Computed values

Crystal, Space group, System, Method, Result, experimental value
Ge5SiN8, F-43m, -2% biaxial strain in the (001) plane, DFT-PBE, electron effective mass 0.38 m0, -
trigonal lithium platinum carbide Li2PtC2, "P-3m1, #164", -, DFT-PBE, bulk elastic modulus 66 GPa, -
rutile GeO2, P42/mnm, at 6 GPa, HSE06@PBE, theoretical lowest direct bandgap 3.756 eV, "GeO2 (rutile, P42/mnm) at ambient pressure: band gap = 4.68 eV (10 K, optical absorption)"
monoclinic Nb2Mo2Se5Te3, "Pm, #6", uniaxial strain ε = -1.6% along [001], r²SCAN+rVV10, volume per atom 23.1 Å3/atom, -